Compound  Space group  Case  Method  Remark  Result  lab value
monoclinic Cu3KO2  C2/m, No. 12  -  HSE06 hybrid DFT  -  net spin moment 0.00 μB per atom  -
tetragonal gold monoiodide  P4/nmm, No. 129  -  optB86b-vdW  -  V/N 29.1 Å^3/atom  AuI (P42/ncm): volume 32.48 Å³/atom (diffraction)
monoclinic Ba4Bi2O12TaY  P2/m, No. 10  -  r2SCAN meta-GGA  -  mass density 7.50 g/cc; E_coh per atom 5.67 eV atom⁻¹  -
rhombohedral BiPtRh3Te3Y4  R3m, No. 160  -  r²SCAN+rVV10  -  mass density 8.65 g/cc; formation energy with respect to competing phases 32 meV atom⁻¹; E_coh per atom 5.44 eV atom⁻¹  -
Cs2InGaTe4  Cc  -  r²SCAN+rVV10  -  bulk modulus B 20 GPa  -
monoclinic BiIr2SbSe2  P21, No. 4  -  Meep, on r²SCAN with the gap of HSE06  -  extinction ratio of the wire grid at 365 nm 56.5 dB; pass-axis transmittance of the wire grid at 365 nm 59 %  -
zinc blende boron phosphide  -  -  HSE06 hybrid DFT  without LO-TO splitting  highest-frequency Γ mode without LO–TO splitting 843 cm⁻¹  highest zone-centre phonon 794 cm⁻¹ (zinc blende, 300 K, Raman scattering)
orthorhombic titania  Pbcn, No. 60  -  HSE06 hybrid DFT  -  V/N 10.2 Å^3/atom  TiO2 (P42/mnm): volume 10.39 Å³/atom (diffraction)
rhombohedral AsGaGe2Te6  R3, No. 146  temperature: 300  r²SCAN+rVV10  -  r2SCAN BTE lattice thermal conductivity along c at 300 K 0.66 W/m-K  -
monoclinic CaMoO6SrV  C2/c, No. 15  -  r2SCAN meta-GGA  -  net spin moment 0.00 μB per atom  -
monoclinic dichromium nitride  P21/c, No. 14  (11-2) surface  r2SCAN meta-GGA  -  specific surface energy 1.86 J m⁻²  -
YAl2N3  Cmc21  -  r2SCAN meta-GGA  -  elastic shear modulus 82 GPa; Young's modulus 214 GPa  -